DFT results

| formula | space group | case | method | remark | computed bandgap [eV] | experiment |
|---|---|---|---|---|---|---|
| MgZnSn2Te4 | Fmm2 | - | DFT-HSE06 | - | 0.79 | - |
| Ca2OPo | P4/nmm, #129 | - | HSE03 | - | 2.35 | - |
| HfPdSi(010) surface | P2_1/m, #11 | 7.8 Å film | DFT-HSE06 | - | 0.00 | - |
| PbSn4SeTe4(100) surface | I4/mmm, #139 | 4.4 Å film | DFT-PBEsol | - | 0.90 | - |
| InAl2BAs4(11-20) surface | R3m, #160 | 7.9 Å film | DFT-r2SCAN | - | 1.14 | - |
| Ru2AuAl3 | - | (110) film, about 11 Å thick (on the ordered crystal's own axes), with Mg for the outermost Al | DFT-r2SCAN | - | 0.00 | - |
| PrFe2Si2 | I4/mmm, #139 | - | PBEsol+DMFT | 4f levels left out | 0.00 | - |
| Sr2P(110) surface | Fd-3m, #227 | 11.0 Å film | DFT-PBEsol | - | 0.00 | - |
| Mg4PdPtH8 | Cmmm, #65 | - | DFT-PBEsol | doubtful: it relaxed to a cell whose proportions differ from the given one's by over 8% | 0.00 | - |
| MnP-type PtGe | Pnma | (110) surface, 4.7 Å film | DFT-HSE06 | - | 0.00 | bulk PtGe (Pnma): band gap = 0 eV (a metal, no gap) |
| TaNb4CN4(110) surface | I4mm, #107 | 6.6 Å film | HSEsol | - | 0.00 | - |
| Sr8MgIn2 | Immm | (001) surface, 16.1 Å film | optB88-vdW | - | 0.00 | - |